Simulation summary

ordered Cd$_{0.75}$Zn$_{0.25}$S$_{0.5}$Te$_{0.5}$ (Pm, monoclinic) by HSE06 hybrid DFT => E$_{form}$ -0.65 eV atom⁻¹
GaAl$_{2}$Zn$_{3}$Rh$_{6}$ (Cmmm, orthorhombic) by DFT (PBEsol) => electronic DOS in a window of about ±0.4 eV centered on the Fermi energy 0.296 states/eV per atom, arithmetic mean of the Voigt and Reuss shear moduli 101.3 GPa, Hill Young's modulus E$_{H}$ 261.4 GPa, Voigt-Reuss-Hill Poisson ratio ν$_{VRH}$ 0.291, polycrystalline longitudinal sound velocity 5.895 km/s, transverse wave speed c$_{T}$ in a polycrystalline solid 3.202 km/s
ZnPb$_{3}$Te$_{4}$ (P$\bar{4}$3m, cubic) by HSEsol => calculated VBM–CBM gap 0.25 eV
CrNb$_{2}$TaN$_{4}$ (R3m, rhombohedral) by HSE06 hybrid DFT => max. atomic spin moment m$_{s}$ 2.763 μ_B
In3Se2S (P3m1) by rev-vdW-DF2 => mean atomic volume 28.7 A^3/atom
Rh$_{6}$Hf$_{7}$ (R$\bar{3}$m, rhombohedral) by MACE-MPA-0 (machine-learned potential) => lowest zone-center optical phonon frequency (negative if imaginary) 41.84 1/cm
Ge$_{2}$S$_{3}$H$_{2}$ (R$\bar{3}$, rhombohedral), under 6 GPa by HSE06+D3 => calculated E$_{g}$ (direct) 3.227 eV
UKCsBr$_{6}$ (F$\bar{4}$3m, cubic), (111) plane strained biaxially by +1% by DFT (PBEsol) => max. atomic spin moment m$_{s}$ 2.083 μ_B, E$_{strain}$ 0.409 meV/atom, mean in-plane stress σ$_{∥}$ (positive = tensile) 0.212 GPa
ordered CuAlSe$_{0.5}$Te$_{1.5}$ (C2, monoclinic) by SevenNet-0 (machine-learned potential) => arithmetic mean of the Voigt and Reuss shear moduli 17.12 GPa, Hill Young's modulus E$_{H}$ 46.40 GPa, Voigt-Reuss-Hill Poisson ratio ν$_{VRH}$ 0.355, polycrystalline longitudinal sound velocity 3.888 km/s, transverse wave speed c$_{T}$ in a polycrystalline solid 1.844 km/s, elastic-constant Debye temperature T$_{D}$ 207.2 K
tetragonal scheelite bismuth vanadium tetraoxide, (001) plane strained biaxially by +1.6% by r2SCAN+SOC => mean atomic volume 12.9 A^3/atom; vs measured: unstrained BiVO4 (Pbcn): volume = 13.51 Å³/atom (diffraction)
ordered Hf$_{0.5}$Ti$_{0.5}$PdGe$_{2}$ (P4mm, tetragonal) by mBEEF => electronic DOS in a window of about ±0.2 eV centered on the Fermi energy 0.574 states/eV per atom
cadmium carbodiimide (R$\bar{3}$m, rhombohedral), shear strain of +3.6% between the [11$\bar{2}$0] and [0001] directions by DFT (PBEsol) => calculated E$_{g}$ (direct) 2.371 eV
ZnAuY (Pnma, orthorhombic) by r2SCAN meta-GGA => E$_{form}$ -0.76 eV atom⁻¹
KIrTe2 (P-3m1) by r2SCAN meta-GGA => elastic tensor component C$_{13}$ 27.40 GPa, elastic tensor component C$_{33}$ 63.10 GPa, elastic tensor component C$_{44}$ 25.00 GPa, Voigt-Reuss-Hill Poisson ratio ν$_{VRH}$ 0.252, polycrystalline longitudinal sound velocity 3.574 km/s, transverse wave speed c$_{T}$ in a polycrystalline solid 2.058 km/s
MoRe2B4 (Immm) by PBEsol+DMFT => calculated VBM–CBM gap 0.00 eV
Zn2Hf2GeO8 (C2/m) by r2SCAN meta-GGA => electron band mass 0.40 mₑ
barium zinc oxide (P3$_{1}$21, trigonal), (10$\bar{1}$0) plane strained biaxially by -2.4% by PET-MAD-S 1.6 (machine-learned potential) => mean atomic volume 16.4 A^3/atom; vs measured: unstrained BaZnO2 (P3121): volume = 17.00 Å³/atom (diffraction)
Ga$_{2}$Ba$_{3}$O$_{6}$ (I4/mmm, tetragonal) by WC => m$_{h}$* (harmonic average over directions) 1.121 mₑ
C$_{11}$H$_{17}$NO$_{3}$ (P1, triclinic) by r2SCAN+D3(BJ) (remark: doubtful) => electron band mass 4.46 mₑ
In4AlNSb4 (R3m) by PET-OMAD-S (machine-learned potential) => mean atomic volume 29.2 A^3/atom
Ga$_{4}$CoRu$_{3}$La$_{2}$ (P$\bar{4}$m2, tetragonal) by PET-OMat-S (machine-learned potential) => arithmetic mean of the Voigt and Reuss shear moduli 26.76 GPa, Hill Young's modulus E$_{H}$ 73.62 GPa, elastic tensor component C$_{11}$ 128.2 GPa, elastic tensor component C$_{12}$ 86.39 GPa, elastic tensor component C$_{13}$ 80.33 GPa, elastic tensor component C$_{33}$ 135.8 GPa
BiAs$_{5}$Se$_{6}$Te$_{3}$ (P3m1, trigonal) by rev-vdW-DF2 => calculated E$_{g}$ (direct) 0.277 eV
ordered Hg$_{0.25}$Cd$_{0.75}$Te$_{0.25}$Se$_{0.75}$ (R3m, rhombohedral) by DFT (PBEsol) => mean atomic volume 29.9 A^3/atom
MoBiN$_{3}$ (Ama2, orthorhombic) by PET-OMAD-S (machine-learned potential) => lowest zone-center optical phonon frequency (negative if imaginary) 36.01 1/cm